Calculated properties

Within PBEsol, TiSiC₂ in P3m1 (at a pressure of 12 GPa) is found to have an atomic volume of 11 Å^3/atom.
MoAl in Pmma was studied in r²SCAN, where its atomic volume equals 15 Å^3/atom.
Within GAM, HfZrTi₂Ge₂Si₆ in C2 is found to have an atomic volume of 14 Å^3/atom.
MgHg₂Se₃ in Cmc2₁ was studied in r²SCAN, where its atomic volume equals 28 Å^3/atom.
Within r²SCAN+rVV10, r-BN in R3m (at 4.5 GPa) is found to have an atomic volume of 8 Å^3/atom. Measurements on BN (F-43m) at ambient pressure find a volume of 5.91 Å³/atom (diffraction).
Within GFN1-xTB (tight binding), InGa3As4 in Pmm2 (+0.5% biaxial strain in the (010) plane) is found to have an atomic volume of 24 Å^3/atom.
Within PBEsol, Sc₄TiNbIn₆ in I4/mmm is found to have an atomic volume of 20 Å^3/atom.
Within PET-OMat-S (machine-learned potential), ZrNiCuAl in P-3m1 is found to have an atomic volume of 15 Å^3/atom.
ScAgSe₂ in C2/m was studied in r²SCAN, where its atomic volume equals 22 Å^3/atom.
MgCd₃Se₂Te₂ in Amm2 was studied in r²SCAN, where its atomic volume equals 31 Å^3/atom.
WCu₂Ni in Pmmm was studied in LDA, where its atomic volume equals 12 Å^3/atom.
Within HSE06, TiHfCr₄ in F-43m is found to have an atomic volume of 14 Å^3/atom.
Within AM05, In₄NAs₃ in P3m1 is found to have an atomic volume of 25 Å^3/atom.
BaMgAg₂V₂O₈ in P-3 (+0.75% uniaxial deformation along [1-100]) was studied in HSE06, where its atomic volume equals 14 Å^3/atom.
Within PBEsol, CdAgGaSe₂S in P1 is found to have an atomic volume of 24 Å^3/atom.
LaGe₅ in Immm ((100) biaxial strain, ε = +2.25%) was studied in LDA, where its atomic volume equals 21 Å^3/atom.
Within SCAN+rVV10, ZrSn₂S₅Se in P3m1 ((0001) biaxial strain, ε = +1.6%) is found to have an atomic volume of 24 Å^3/atom.
Within r²SCAN+D3(BJ), bismuth selenochloride in P3m1 is found to have an atomic volume of 30 Å^3/atom.
Within LDA, Mg2Si in Fm-3m is found to have an atomic volume of 21 Å^3/atom. When Mg2Si (Fm-3m) is measured, the volume is 21.22 Å³/atom (diffraction).
gallium(III) nitride in P4₂/mnm was studied in Tersoff (force field), where its atomic volume equals 12 Å^3/atom. As measured, GaN (P63mc) has a volume of 11.52 Å³/atom (diffraction).
Within HSE06, Ti₃Pt₂Ga in P4/mmm is found to have an atomic volume of 15 Å^3/atom.
Mg₂Cd₂STe₃ in Cm was studied in HSEsol, where its atomic volume equals 31 Å^3/atom.
Sr₄Bi₂O in I4mm was studied in mBEEF, where its atomic volume equals 32 Å^3/atom.
barium aluminum niobate in Fm-3m (at a pressure of 1.5 GPa) was studied in PBEsol, where its atomic volume equals 12 Å^3/atom.
IrGaS in Pmn21 was studied in MS2, where its atomic volume equals 16 Å^3/atom.
Within PBEsol, Cd₂ZnTe₃ in P3m1 is found to have an atomic volume of 32 Å^3/atom.
WMoS₃Se in P3m1 (+3.6% uniaxial deformation along [0001]) was studied in r²SCAN+D3(BJ), where its atomic volume equals 19 Å^3/atom.
Within LDA, lithium peroxide in P4₂/mnm (at a pressure of 3 GPa) is found to have an atomic volume of 9 Å^3/atom. As measured, LiO (P63/mmc) at ambient pressure has a volume of 8.47 Å³/atom (diffraction).
aluminum thiophosphate in I-4 ((001) biaxial strain, ε = +1.5%) was studied in PBEsol, where its atomic volume equals 22 Å^3/atom. In experiments on unstrained AlPS4 (P222), the volume is 23.99 Å³/atom (diffraction).
Within r²SCAN, Zr₂AlIn in Pmmm is found to have an atomic volume of 21 Å^3/atom.
Within HSE06+D3, LuScO2BrCl in Pmm2 is found to have an atomic volume of 21 Å^3/atom.
In₄BiSb₃ in P-43m (+0.8% uniaxial deformation along [001]) was studied in vdW-DF2, where its atomic volume equals 41 Å^3/atom.